DFT results

Within r²SCAN, BaSn2Te3 (space group P-1) is found to have a hole effective mass m_h* harmonically averaged over directions of 0.155 m₀. Within r²SCAN, substitutional Si on the C site (SiC) in Ti₂TlC MAX phase (1 in 8) is found to have a substitutional energy of 3.11 eV. Within r²SCAN, the (010) surface of WNiAl (space group Cmmm) (14.7 Å film) is found to have a work function of 4.43 eV. Ti₂Co₃Ni₄Al₅ (space group P4mm, tetragonal) was studied in r²SCAN, where its density of electronic states g(E) within roughly 0.4 eV on either side of the Fermi level equals 0.648 states/eV per atom. Within HSE, a two-dimensional crystal of PtSnMoS₆ (space group P312, trigonal) (1 layer) is found to have a CBM depth below vacuum of 5.44 eV. the Y₅PdIn₄(101) surface (space group P4/mmm, tetragonal) (6.9 Å film) was studied in r²SCAN, where its average nearest-neighbor distance equals 3.062 Å, its film thickness (nucleus to nucleus) equals 6.157 Å and its shortest interatomic contact equals 2.723 Å. ordered In₀.₂₅Ga₀.₇₅As₀.₂₅P₀.₂₅Sb₀.₅ (space group I2₁2₁2₁, orthorhombic) was studied in PET-OMat-S (machine-learned potential), where its arithmetic mean of the Voigt and Reuss shear moduli equals 29.98 GPa, its aggregate Young's modulus Y (VRH) equals 75.01 GPa, its highest Γ-point phonon frequency of the simulation cell equals 299.8 cm⁻¹, its energy relative to the composition-weighted average of InGa₃P₂Sb₂ and InGa₃As₂Sb₂ in their P4̄m2 forms equals 0.080 meV atom⁻¹, its ν (Hill average) equals 0.251 and its theoretical Vickers hardness (H_v, empirical model) equals 4.527 GPa. Within r²SCAN, a neutral missing Zr atom (Va_Zr) in ZrVRh₆ (space group P4/mmm, tetragonal) (32-atom cell) is found to have an average outward displacement of the defect's nearest neighbors of -0.057 Å and a displacement d_max of the most displaced host atom of 0.121 Å. Co₂Pd₃Ni₂ (space group R3m, rhombohedral) was studied in GGA-PBEsol, where its density of electronic states g(E) within roughly 0.4 eV on either side of the Fermi level equals 1.259 states/eV per atom, its spin polarization near the Fermi level equals -62.21 % and its largest on-site spin moment equals 1.962 μB. La₂Mg₅Si₃ (space group P4mm, tetragonal) was studied in r²SCAN, where its V/N equals 22.7 Å³ per atom. Substitutional Mn on the Bi site (MnBi) (5-fold site) in Ba₂Ag₄Bi₃Sb (space group C222, orthorhombic) (1 in 9) was studied in HSE, where its density of electronic states g(E) within roughly 0.4 eV on either side of the Fermi level equals 0.235 states/eV per atom, its spin polarization near the Fermi level equals 1.17 %, its net spin magnetization integrated over the cell equals 5.038 μB and its largest on-site spin moment equals 4.720 μB. Within r²SCAN, the (010) surface of SrAu2SnSe4 (space group I222) (19.7 Å film) is found to have an ionization energy of 5.52 eV. Within RS-DDH, substitutional Cr on the Ni site (CrNi) in hexagonal perovskite BaNiO₃ (1 in 6) is found to have a calculated widest gap in the density of states around E_F of 2.823 eV, a calculated E_gap (HOMO-LUMO) of 2.823 eV, a net spin magnetization integrated over the cell of 2 μB and a largest on-site spin moment of 1.893 μB. Within HSE, the ordered Mg₀.₂Cd₀.₈S(100) surface (space group I4̄m2, tetragonal) (6.2 Å film) is found to have an average nearest-neighbor distance of 2.464 Å, a film thickness (nucleus to nucleus) of 4.390 Å and a shortest interatomic contact of 2.373 Å. Within r²SCAN, substitutional Hf on the Sc site (HfSc) in ScIrAu₂ (space group P4/mmm, tetragonal) (1 in 8) is found to have a substitutional energy of 0.47 eV. Within GGA-PBEsol, TiNb₂Si₃Ge₃ (space group C2, monoclinic) is found to have a density of electronic states g(E) within roughly 0.4 eV on either side of the Fermi level of 0.304 states/eV per atom, an arithmetic mean of the Voigt and Reuss shear moduli of 128.9 GPa, an aggregate Young's modulus Y (VRH) of 305.8 GPa, a highest Γ-point phonon frequency of the simulation cell of 358.0 cm⁻¹, an energy relative to the composition-weighted average of TiNb₂Ge₆ and TiNb₂Si₆ in their C222 forms of 20.48 meV atom⁻¹ and a ν (Hill average) of 0.186. Within HISS, Nb₂Ni (space group I4/mcm, tetragonal) is found to have a density of electronic states g(E) within roughly 0.2 eV on either side of the Fermi level of 0.819 states/eV per atom. Within GGA-PBEsol, the Ca₂CoTeO₆(010) surface (space group P2₁/c, monoclinic) (8.4 Å film) is found to have a surface energy γ of 0.89 J/m². Experimentally, Ba2In2O5 (Ima2) has an optical gap of 2.94 eV (at an unstated temperature, by diffuse reflectance spectroscopy, on a polycrystal). Within HSE, substitutional Zn on the In site (ZnIn) in Ba₂In₂O₅ (space group C2/c, monoclinic) (1 in 8) (remark: doubtful) is found to have a calculated widest gap in the density of states around E_F of 1.722 eV. ScInSe₂ (space group R3̄m, rhombohedral) was studied in GGA-PBEsol, where its formation energy per atom equals -1.18 eV per atom. Within GGA-PBEsol, a neutral H interstitial in Li2CaHfF8 (space group I-4) (24-atom cell) is found to have a net spin magnetization integrated over the cell of 1 μB and a largest on-site spin moment of 0.685 μB. Within HSE, the BeHgZn₃Te₅(100) surface (space group Imm2, orthorhombic) (6.4 Å film) is found to have a calculated energy band gap of 1.80 eV. Substitutional Al on the Sn site (AlSn) (site 2 of 2) in SnF₃ (space group Fm3̄m, cubic) (1 in 8) was studied in r²SCAN (remark: doubtful), where its calculated widest gap in the density of states around E_F equals 1.325 eV. ordered BaIn₃.₅Al₀.₅ (space group P4̄m2, tetragonal) was studied in GGA-PBEsol, where its density of electronic states g(E) within roughly 0.4 eV on either side of the Fermi level equals 0.304 states/eV per atom.